First-principles data

Task: estimate the PBE result for AlO₆ScY₂(11-20) (P-6m2) (3.5-Å-thick slab).
Answer: computed minimum vertical band gap 3.582 eV

Q: What does HSEsol give for the (110) facet of orthorhombic tridymite (silicon(IV) oxide) (C222₁) (13.2-Å-thick slab)?
A: The computed minimum vertical band gap is 3.129 eV.
In the lab, bulk SiO2 (P42/mnm) shows an optical gap of 8.75 eV (single crystal, 290 K, optical absorption threshold).

Task: estimate the HSE06@PBE result for cotunnite-type calcium dihydride(010) (7.1-Å-thick slab).
Answer: computed minimum vertical band gap 4.431 eV

Q: What does revPBE+D3(BJ) give for an isolated sheet of In₆SSe₃Te₂ (Cm) (layer count 2)?
A: The computed minimum vertical band gap is 1.126 eV.

Q: What does r2SCAN give for a sheet of GeSSe (P2/m) (4 layers) (remark: doubtful: the gap is so narrow that the bands may be crossed or inverted)?
A: The computed minimum vertical band gap is 0.326 eV.

Task: estimate the r²SCAN+D3(BJ) result for BiSb3Se2Te4 (Cm) (remark: doubtful: the gap is so narrow that the bands may be crossed or inverted).
Answer: computed minimum vertical band gap 0.070 eV

Q: What does PBE0@PBE give for an isolated sheet of GeI₃Na (P2₁/m) (thickness 1 layer)?
A: The computed minimum vertical band gap is 4.430 eV.

Q: What does HSE06@PBE give for an isolated sheet of Ge₂SSe (Pmc2₁) (layer count 2)?
A: The computed minimum vertical band gap is 1.845 eV.
In the lab, bulk Ge2SSe (alloy, Pnma) shows a smallest direct gap of 1.38 eV (polarised absorption and photoreflectance).